Computed values

NaMgAsI6 in P312, no. 149 | AM05 (remark: doubtful) | electron band mass: 0.72 m_e
HMgOF in Pmn2_1, no. 31 | r2SCAN meta-GGA | formation enthalpy: -2.64 eV per atom
Pd2CuSn4 in R-3m, no. 166, +2% biaxial strain in the (11-20) plane | HSE06 hybrid DFT | mean density of states in a window of roughly ±0.2 eV centred on EF: 0.295 states/eV per atom | E(ε) − E(0): 5.966 meV/atom | mean in-plane stress σ∥ (positive = tensile): 2.227 GPa
C12H11Cl3CoN6 in P-1, no. 2, at 0.5 GPa | r²SCAN+D3(BJ) | largest single-site spin moment (m_max): 2.466 Bohr magnetons
Ti4CoCu3 in I4mm, -0.8% biaxial strain in the (001) plane | EAM (force field) | V/N: 14.6 Å3/atom
ordered In0.4Al0.6N in R3m, no. 160 | MACE-MPA-0 (machine-learned potential) | formation enthalpy: -0.75 eV per atom
VMo6Cr in Cmmm | HISS | calculated band gap Eg: 0.00 eV
Cs2InF5 in P4/mmm, no. 123, +1.5% biaxial strain in the (001) plane | HSE06 hybrid DFT | calculated minimum direct band gap: 7.016 eV
Fe3AlInSi3 in P-1 | PBEsol0 (remark: doubtful) | calculated minimum direct band gap: 1.631 eV
Na2Nb2Se3O in P3m1, no. 156 | MACE-MPA-0 (machine-learned potential) | compression modulus: 73 GPa
NiSe2 in R-3m, no. 166 | optB88-vdW | V/N: 20.5 Å3/atom [experimental value: NiSe2 (Pa-3): volume 17.65 Å³/atom (diffraction)]
MgCd2F6 in P-31m, no. 162 | DFT-LDA (remark: doubtful: it relaxed to a cell whose proportions differ from the given one's by over 8%) | harmonic mean of the directional hole effective masses: 1.590 m_e